DFT results

TiCo6Ge3Si3 (P3m1, No. 156), biaxially strained by -3% in the (0001) plane by GGA-PBEsol => cell volume per atom 11 A^3/atom
CuH4CoO4 (P-1, No. 2) by optB86b-vdW => net magnetization 0.4 μB per atom
InGaS2 (R3m) by PET-OMAD-S+D3(BJ) (machine-learned potential) (remark: without LO-TO splitting) => highest phonon wavenumber at q = 0 (without LO–TO splitting) 333 cm^-1
ScGaAl6N8 (C2/m, No. 12) by MACE-MPA-0 (machine-learned potential) => formation energy -1.1 eV/atom
Cu (Fm-3m) by RPBE => cell volume per atom 12 A^3/atom; vs lab value: volume 11.58 Å³/atom (diffraction)
Ga6P5As (P3m1) by WC => cell volume per atom 21 A^3/atom
RhCoAl2 (P4/mmm) by WC => average DOS within approximately ±0.2 eV of the Fermi level 0.381 states/eV per atom, Fermi-surface average of vF 3.708 10⁵ m/s
MgTiGeO5 (Amm2, No. 38) by SevenNet-l3i5 (machine-learned potential) => compression modulus 159 GPa
TiO2 (titanium(IV) oxide), ultrathin sheet by GLLB-SC => calculated band-gap energy 5.9 eV
ordered W0.5Mo0.5 (Cmmm, No. 65), ε_[001] = +0.5%, uniaxial by GGA-PBEsol (remark: without LO-TO splitting) => highest phonon wavenumber at q = 0 (without LO–TO splitting) 249 cm^-1
tetragonal WSi2 (I4/mmm) by PET-OMat-S (machine-learned potential) => cell volume per atom 14 A^3/atom; vs lab value: volume 13.48 Å³/atom (diffraction)
Cd3Zn3C2Te2 (Cmm2, No. 35) by LDA => average DOS within approximately ±0.2 eV of the Fermi level 0.247 states/eV per atom
thortveitite-type magnesium diarsenate (C2/m, No. 12) by GGA-PBEsol => hole conductivity effective mass (directional harmonic mean) 1.323 m0
diamond-cubic germanium, under an applied pressure of 8 GPa by GGA-PBEsol => a-axis lattice constant 5.513 Å, theoretical density 5.760 g/cm3, mean nearest-neighbour (NN) spacing 2.387 Å; vs lab value: Ge (diamond, Fd-3m) at ambient pressure: a = 5.658 Å (table headed low temperature), density 5.3 g/cm³ (300 K)
HgF2 (mercury difluoride) (Fm-3m, No. 225), under an applied pressure of 2.5 GPa by PBE+D3(BJ) (remark: doubtful) => εs 10
Rb2SnAs2 (Ibam, No. 72), cell parameters taken from Cs2SnAs2 by r²SCAN => hole conductivity effective mass (directional harmonic mean) 1.362 m0
WMo2S6 (Cm), +1.5% uniaxial strain along [010] by PBE+D3(BJ) => cell volume per atom 17 A^3/atom
Nb3AlC2 (P63/mmc) by GGA-PBE => a-axis lattice constant 3.123 Å, length of lattice vector c 19.19 Å, theoretical density 6.755 g/cm3, mean nearest-neighbour (NN) spacing 2.306 Å
InAlO3 (Cm) by MACE-MPA-0 (machine-learned potential) => softest optical mode frequency at q = 0 (negative if unstable) 75.21 cm^-1
AlB2-type yttrium diboride, biaxially strained by +2% in the (0001) plane by LDA (remark: without LO-TO splitting) => highest phonon wavenumber at q = 0 (without LO–TO splitting) 600 cm^-1
Ti5VC4 (P-3m1, No. 164) by PET-OMat-S (machine-learned potential) => formation energy -0.7 eV/atom
MnCoOS (Cm, No. 8) by GGA-PBE => a-axis lattice constant 5.956 Å, lattice parameter b 3.292 Å, length of lattice vector c 5.618 Å, theoretical density 4.912 g/cm3, mean nearest-neighbour (NN) spacing 2.007 Å, interaxial angle β in the conventional cell 96.23 °
FeCr2S4 (Fd-3m), +2.4% uniaxial strain along [110] by SevenNet-0 (machine-learned potential) => cell volume per atom 17 A^3/atom; vs lab value: unstrained FeCr2S4 (Fd-3m): volume 17.85 Å³/atom (diffraction)
ordered Hf0.75Ti0.25O2 (P-4m2, No. 115), cell parameters taken from Hf3ZrO8 by GLLB-SC => calculated smallest direct gap 4.175 eV
AgAuO (P4/mmm, No. 123), under an applied pressure of 2.5 GPa by PET-OMAD-S (machine-learned potential) => cell volume per atom 15 A^3/atom
elemental gallium-I, biaxially strained by +0.5% in the (100) plane by GGA-PBEsol (remark: doubtful: the k-mesh, or the interpolation on it, may be too coarse) => a-axis lattice constant 4.517 Å, theoretical density 5.942 g/cm3, mean nearest-neighbour (NN) spacing 2.497 Å, shortest center-to-vertex distance in the Ga coordination polyhedron 2.497 Å, longest Ga bond length in the first coordination shell 2.783 Å, (100) out-of-plane strain -0.665 %; vs lab value: Ga (Cmce): a = 4.511, b = 7.645, c = 4.517 Å (diffraction, on the paper's own axes); unstrained Ga (orthorhombic, A11, Cmce): density 5.907 g/cm³
Ge2ScGaTe5 (P3m1, No. 156) by rev-vdW-DF2 => average DOS within approximately ±0.2 eV of the Fermi level 0.385 states/eV per atom
GeScSbTe4, ultrathin sheet by GGA-PBE => hole conductivity effective mass (directional harmonic mean) 0.285 m0
rutile hafnium(IV) oxide, +3% (001) biaxial strain, out-of-plane dimension fixed by PET-OMat-S (machine-learned potential) (remark: without LO-TO splitting) => highest phonon wavenumber at q = 0 (without LO–TO splitting) 704 cm^-1; vs lab value: unstrained HfO2 (P21/c): highest zone-centre phonon 773 cm⁻¹ (Raman scattering)
MgPt (P213) by TPSS => cell volume per atom 16 A^3/atom
HfZrO4 (P-4m2), at 4 GPa by HSE06@PBE => calculated band-gap energy 6.3 eV
PaN (protactinium mononitride) (P6_3mc, No. 186) by r²SCAN => theoretical density 11.05 g/cm3, mean nearest-neighbour (NN) spacing 2.211 Å, a-axis lattice constant 3.607 Å, length of lattice vector c 6.537 Å, shortest Pa–X distance (X any atom) 2.211 Å